Formula; Space group; Case; Functional; Remark; Result; expt.
CdMgO3Zn; P21; -; vdW-DF-C09; doubtful: it includes the strain energy of another functional's geometry; formation energy -1.88 eV/atom; -
GeMgO6Zn4; P3m1; -; DFT (PBE); -; "density 4.835 g/cm³; mean distance to the nearest neighbour 2.012 Å; lattice constant a 3.309 Å; lattice constant c 16.45 Å; mean distance from the Ge site to its 4 nearest neighbours 2.226 Å"; -
GeNi4Si3; Pm; -1.6% biaxial strain in the (001) plane; DFT (PBE); -; "lattice constant a 5.166 Å; lattice constant b 3.321 Å; lattice constant c 5.791 Å; density 6.547 g/cm³; mean distance to the nearest neighbour 2.293 Å; shortest distance from Si to its first shell of neighbours 2.272 Å"; -
Mn2SnW; Fm-3m; +3.6% biaxial strain in the (001) plane; DFT (PBE); -; volume 14.8 Å³/atom; unstrained Mn2SnW (Fm-3m): volume 15.75 Å³/atom (diffraction)
C11Si; Cm; -; DFT (PBEsol); -; electron effective mass 0.62 m_e; -
Ge7Si; Amm2; +3.6% shear strain between [100] and [010]; PET-OMat-S (machine-learned potential); -; "energy relative to the unstrained cell 3.180 meV/atom; shear stress 1.181 GPa"; -
Fe3Li; Pm-3m; -; DFT-LDA; -; formation energy 0.23 eV/atom; -
lithium metaarsenite; R-3m; -; SevenNet-l3i5+D3(BJ) (machine-learned potential); -; volume 10.3 Å³/atom; -
Li8SiGeO8; Amm2; -1.6% uniaxial strain along [010]; DFT (PBEsol); -; electron effective mass 0.64 m_e; -
rock-salt niobium carbide; Fm-3m; -; PET-OMAD-S (machine-learned potential); -; "shear modulus (Hill average) 133.9 GPa; Young's modulus (Hill average) 343.7 GPa; elastic constant C11 535.1 GPa; elastic constant C12 129.5 GPa; elastic constant C44 100.8 GPa; Poisson's ratio (Hill average) 0.284"; shear modulus 188 GPa (B1, 300 K), Young's modulus 580 GPa, C11 620 GPa (rock salt, single crystal), C12 200 GPa (rock salt, single crystal), C44 150 GPa (rock salt, single crystal), Poisson's ratio 0.21 (fcc)
LaLuO6Sc2; P4/mmm; -; DFT (PBEsol); -; formation energy -3.23 eV/atom; -
ReMoO6; P4/mmm; +1% uniaxial strain along [100]; rev-vdW-DF2; -; density of states within about 0.2 eV of the Fermi level 0.157 states/eV per atom; -
CdLiO4P; I-4; -; MACE-MPA-0 (machine-learned potential); -; formation energy -2.20 eV/atom; -
TaSi3C4; P3m1; -; MACE-MPA-0 (machine-learned potential); -; formation energy -0.16 eV/atom; -
O3PbZr2; P-6m2; -; MACE-MPA-0 (machine-learned potential); doubtful: it relaxed to a cell whose proportions differ from the given one's by over 8%; volume 17.2 Å³/atom; -
HfO8Ti2Zr; C222; -; HSE06 hybrid DFT; -; theoretical band gap 3.69 eV; -
AlGaIn2O6; Cm; +1.5% biaxial strain in the (001) plane; DFT (PBEsol); -; volume 11.9 Å³/atom; -
CdSSe3Zn3; R3m; -; DFT-LDA; -; formation energy -0.66 eV/atom; -
CuMg; Pm-3m; -; PET-OMat-S (machine-learned potential); -; volume 15.5 Å³/atom; -
SbFeO3; R3m; -; PBE+U; -; largest spin moment on one atom 4.244 μB; -
Hf3N5Ti2; R-3m; -0.75% biaxial strain in the (0001) plane; DFT (PBEsol); -; "density of states within about 0.2 eV of the Fermi level 0.331 states/eV per atom; energy relative to the unstrained cell 2.048 meV/atom; mean in-plane stress, positive in tension -3.918 GPa"; -
TiWAl6; P4/mmm; -; r2SCAN meta-GGA; doubtful: it includes the strain energy of another functional's geometry; formation energy -0.32 eV/atom; -
4H-GeC; P63mc; +1% biaxial strain in the (0001) plane; DFT (PBEsol); -; volume 12.1 Å³/atom; -
Bi2CrO8Ti; I-4; -; PET-MAD-S 1.6 (machine-learned potential); -; volume 12.8 Å³/atom; -
MoS3SeW; P3m1; -1% biaxial strain in the (0001) plane; PBE+D3(BJ); -; "hole mass (harmonic mean over directions) 0.794 m_e; energy relative to the unstrained cell 3.397 meV/atom; mean in-plane stress, positive in tension -2.874 GPa"; -
wolframite-type scandium tantalate; -; -; SevenNet-l3i5+D3(BJ) (machine-learned potential); -; energy relative to the P-4m2 structure -148.1 meV/atom; -
B2 MoW; Pm-3m; -1.5% uniaxial strain along [111]; EAM (force field); -; "energy relative to the unstrained cell 4.086 meV/atom; uniaxial stress, positive in tension -5.591 GPa"; -
Fe13Mn3; P4/mmm; +1.5% biaxial strain in the (001) plane; DFT (PBEsol); -; magnetic moment 1.91 μB/atom; -
MnFeCo6; P4/mmm; -; DFT (PBE); -; "density of states within about 0.2 eV of the Fermi level 1.455 states/eV per atom; spin polarisation near the Fermi level -19.96 %; largest spin moment on one atom 2.547 μB"; -
CuAl2-type dimolybdenum boride; -; -2% biaxial strain in the (001) plane; MACE-MPA-0 (machine-learned potential); -; "energy relative to the unstrained cell 15.99 meV/atom; mean in-plane stress, positive in tension -10.83 GPa"; -
Pb2SeTe; Pm; -; r2SCAN meta-GGA; -; volume 32.3 Å³/atom; -
GaIn3Se4; -; 2D form, +2% biaxial strain in its plane; DFT (PBEsol); -; electron effective mass 0.16 m_e; -